Calculated properties

Formula, Space group, Case, experiment, Theory, Result
LuCrO3, Pnma, transition: Néel, Néel temperature = 112 K (Cr sublattice), "r2SCAN+U fit to orders, Monte Carlo", T_N from exchange constants fitted to spin-configuration energies 49 K
CuCrO(PO4), "C2/c, monoclinic", -, -, DFT (r2SCAN), density 4.48 g cm⁻³; decomposition energy (negative if stable) 11 meV/atom; atomisation energy per atom 5.14 eV atom⁻¹
TlBi2O4Br, "P4/mmm, tetragonal", -, -, DFT (r2SCAN), magnetic moment per atom 0.0 μB/atom
NaF, I41md, -, "NaF (Fm-3m): volume = 12.49 Å³/atom (341 K, diffraction)", r2SCAN+rVV10, cell volume per atom 12 A^3/atom
RbGd2F7, "C2/c, monoclinic", -, -, DFT-PBE, site magnetic moment (max.) 6.82 Bohr magnetons; saturation magnetization 0.00 T; energy advantage of parallel spin alignment over the best alternative arrangement 0.0 meV per magnetic atom
CsNiO2, "I-42d, tetragonal", -, -, DFT (r2SCAN), formation energy -1.2 eV atom⁻¹
Mn3Ni2Al, P4/mmm, -, -, DFT (r2SCAN), site magnetic moment (max.) 3.72 Bohr magnetons; saturation magnetization 0.74 T; modulus of the electron spin polarization P(EF) 28 %; energy advantage of parallel spin alignment over the best alternative arrangement -122 meV per magnetic atom
TlSnF3, "Cc, monoclinic", -, -, r2SCAN+rVV10, density 6.63 g cm⁻³; decomposition energy (negative if stable) 21 meV/atom; atomisation energy per atom 3.93 eV atom⁻¹
Ca7Mg, "Im-3m, cubic", -, -, DFT (r2SCAN), magnetic moment per atom 0.0 μB/atom
wurtz-stannite Li2CdGeS4, -, -, -, r2SCAN+rVV10, density 3.24 g cm⁻³; decomposition energy (negative if stable) -30 meV/atom; atomisation energy per atom 3.61 eV atom⁻¹
KCr2O4, "P2/m, monoclinic", -, -, DFT (r2SCAN), formation energy -2.2 eV atom⁻¹
Mg2HfTiO6, "R3, rhombohedral", -, -, DFT-PBE, magnetic moment per atom 0.0 μB/atom